Calculated properties

orthorhombic Ga4 N3 P1 (Imm2, no. 44) was studied in PBE+D4, where its theoretical Eg (direct) equals 0.289 eV.
Within vdW-DF-cx, rhombohedral Bi1 Sb3 Se1 Te5 (R3m, no. 160) (-1% biaxial strain in the (0001) plane) (remark: doubtful: the gap is so narrow that the bands may be crossed or inverted) is found to have a theoretical Eg (direct) of 0.062 eV.
Within r2SCAN meta-GGA, trigonal Ge1 Mg1 N2 (P3m1, no. 156) is found to have a theoretical Eg (direct) of 0.645 eV. In the lab, Ge1 Mg1 N2 (Pna21) shows a band gap of 4.28 eV (film, optical transmittance).
cubic Bi1 Li5 O1 (F-43m, no. 216) (at 8 GPa) was studied in GW (G0W0 from PBE), where its theoretical Eg (direct) equals 1.372 eV.
Within GW (G0W0 from PBE), norsethite BaMgC2O6 (R-3m, no. 166) (started as R32) is found to have a theoretical Eg (direct) of 7.093 eV.
tetragonal Al2 Hg1 S4 (P-42m, no. 111) was studied in HSEsol, where its theoretical Eg (direct) equals 2.468 eV.
Within GLLB-SC, trigonal Ga6 In2 Se5 Te3 (P3m1, no. 156) is found to have a theoretical Eg (direct) of 1.069 eV.
Within PBEsol0, tetragonal Al2 O6 Sc1 Y1 (I-42m, no. 121) is found to have a theoretical Eg (direct) of 5.410 eV.
rhombohedral Al1 Ca2 Nb1 S6 (R3, no. 146) was studied in HSE06@PBE, where its theoretical Eg (direct) equals 2.466 eV.
Within GLLB-SC, monoclinic ordered Ga1.5Al0.5O3 (Cm, no. 8) (at 10 GPa) is found to have a theoretical Eg (direct) of 5.284 eV. As measured, Ga1.5Al0.5O3 (alloy, monoclinic beta, C2/m) has a band gap of 5.15 eV (film, XPS energy loss onset).
tetragonal As1 Be1 Li1 (P4/nmm, no. 129) was studied in WC, where its theoretical Eg (direct) equals 1.425 eV.
Within DFT-LDA, monoclinic Cl8 Hf1 Sn1 (P2, no. 3) is found to have a theoretical Eg (direct) of 2.337 eV.